We ran DD-r²SCANH on LaH2Br (R-3m) and found that its calculated minimum direct energy gap is 4.256 eV.

When BaSc₂Se₄O₁₂ (P1̄) is calculated with MACE-MPA-0 (machine-learned potential), the atomic volume is 16.8 Å^3/atom.

When NaCuIn₂Se₄ (sodium copper indium selenide) (I4̄2m) (keeping the AgCuIn₂Se₄ lattice) is calculated with r2SCAN, the calculated minimum direct energy gap is 0.483 eV.

When SrS₃ (strontium sulfide) (P4̄2₁m) is calculated with vdW-DF3-opt2, the lowest optical-branch frequency at the BZ center (negative for an imaginary mode) is 90.59 cm^-1.

When PuSe₂ (plutonium selenide) (P4/nmm) is calculated with LDA, the near-Fermi-level density of states (DOS, window half-width ≈ 0.2 eV) is 2.297 states/eV per atom, the spin polarization around the Fermi energy is 92.85 % and the largest on-site spin moment is 4.977 Bohr magnetons.

We ran r2SCAN on AgC₅N₆H₃ (P2₁/c) (uniaxial [001] strain of +1.2%) (remark: without LO-TO splitting) and found that its highest optical phonon frequency at Γ is 3190 cm^-1.

When In4AlP2Sb3 (Imm2) (on the lattice of In4AlAs2Sb3) is calculated with PBEsol, the shear modulus (VRH average) is 24.51 GPa, the Hill-averaged Young's modulus is 61.75 GPa, the Poisson's ratio (Voigt–Reuss–Hill average) is 0.260, the polycrystalline longitudinal elastic wave velocity vl is 3.918 km/s, the polycrystalline shear wave velocity is 2.231 km/s and the θD^el is 235.5 K.

When TaIrNi2 (P4/mmm) is calculated with PBEsol, the near-Fermi-level density of states (DOS, window half-width ≈ 0.2 eV) is 0.361 states/eV per atom, the mean Fermi speed is 2.540 10⁵ m/s, the shear modulus (VRH average) is 133.2 GPa, the Hill-averaged Young's modulus is 344.5 GPa, the C11 is 423.1 GPa and the C12 is 241.6 GPa.

When intermetallic CoNiRu₆ (Cmmm) is calculated with PET-OMat-S (machine-learned potential), the formation energy from the elements is 0.46 eV/atom.

When intermetallic Pd₄Tl₃ (R3̄) is calculated with BEEF-vdW, the near-Fermi-level density of states (DOS, window half-width ≈ 0.4 eV) is 0.415 states/eV per atom.

When Si5GeP8 (Cc) is calculated with LDA, the calculated band gap is 0.47 eV.

We ran PBEsol on intermetallic CoPt₄Cu₃ (I4/mmm) and found that its net magnetization is 0.00 μB/atom.

We ran HSE06 on Zr₂Ir₃CuSi₄ (zirconium iridium copper silicide) (P4̄m2) and found that its near-Fermi-level density of states (DOS, window half-width ≈ 0.2 eV) is 0.326 states/eV per atom, its shear modulus (VRH average) is 50.70 GPa, its Hill-averaged Young's modulus is 140.6 GPa, its C11 is 261.3 GPa, its C12 is 149.7 GPa and its C13 is 194.8 GPa.

When ScMn2B6 (Immm) is calculated with BLYP (remark: doubtful: it includes the strain energy of another functional's geometry), the formation energy from the elements is -0.46 eV/atom.

We ran r2SCAN on intermetallic PdCu₆Al₇ (P2/m) and found that its near-Fermi-level density of states (DOS, window half-width ≈ 0.4 eV) is 0.206 states/eV per atom.

When C4Se6 (P21/c) is calculated with rVV10, the hole eff. mass (directional harmonic avg.) is 1.209 m_0.

We ran optB86b-vdW on Sc₂BiSe (scandium bismuth selenide) (Pmmn) and found that its atomic volume is 23.3 Å^3/atom.

When H₂CdF₄ (C2/m) (external pressure of 5 GPa) is calculated with LDA (remark: doubtful), the hole eff. mass (directional harmonic avg.) is 2.551 m_0.

When Cd7S5SeTe (R3m) is calculated with r2SCAN, the density is 5.016 g cm⁻³, the mean nearest-neighbour distance is 2.576 Å, the lattice constant a is 4.259 Å, the unit cell dimension c is 72.95 Å and the mean bond length between the Cd site and its 4 nearest neighbours is 2.611 Å.

We ran PBEsol on YPt5As (P4/mmm) and found that its lowest optical-branch frequency at the BZ center (negative for an imaginary mode) is 81.79 cm^-1.

When Cu7Si2 (P-3m1) is calculated with LDA, the calculated band gap is 0.00 eV.

When InAl₃S₄ (indium aluminum sulfide) (P6₃mc) is calculated with PBEsol+D3(BJ), the atomic volume is 21.4 Å^3/atom.

We ran PET-OMat-S (machine-learned potential) on intermetallic YRu₂Zn₃ (P6/mmm) and found that its incompressibility is 120 GPa.

We ran PBEsol on wolframite InTaO4 (P2/c) (-1% uniaxial strain along [100]) and found that its lattice constant a is 4.792 Å, its lattice parameter b is 5.835 Å, its unit cell dimension c is 5.186 Å, its density is 8.240 g cm⁻³, its mean nearest-neighbour distance is 1.967 Å and its shortest In nearest-neighbour distance is 2.129 Å. Measurements on InTaO4 (P2/c) find a = 4.832 Å (powder XRD, on the paper's own axes).

When Ca₄ZnS₅ (calcium zinc sulfide) (R3̄m) is calculated with r2SCAN, the hole eff. mass (directional harmonic avg.) is 0.617 m_0.

We ran SevenNet-l3i5+D3(BJ) (machine-learned potential) on CO2 (P42/mnm) (at 1.5 GPa) and found that its atomic volume is 12.7 Å^3/atom. Experimentally, CO2 (Pa-3) at ambient pressure has a volume of 14.82 Å³/atom (150 K, diffraction).

When Ni2AsI (R3m) (at 0.5 GPa) is calculated with r²SCAN+rVV10, the near-Fermi-level density of states (DOS, window half-width ≈ 0.2 eV) is 1.072 states/eV per atom and the mean Fermi speed is 2.660 10⁵ m/s.

When intermetallic Ru₄PdGa₅ (P4/mmm) is calculated with r2SCAN, the incompressibility is 208 GPa.

When TaZrW2C3 (R3m) is calculated with PET-OMat-S (machine-learned potential), the formation energy from the elements is -0.25 eV/atom.

We ran PBEsol on VMoO₂ (vanadium molybdenum oxide) (R3̄m) and found that its atomic volume is 10.4 Å^3/atom.

When C₆H₂F₄ (P2₁/c) (external pressure of 6 GPa) is calculated with r²SCAN+D3(BJ), the atomic volume is 8.7 Å^3/atom. When C6H2F4 (P21/c) at ambient pressure is measured, the volume is 11.81 Å³/atom (173 K, diffraction).

When La3Zn2Sn2 (Immm) is calculated with vdW-DF (remark: doubtful: it includes the strain energy of another functional's geometry), the formation energy from the elements is -0.58 eV/atom.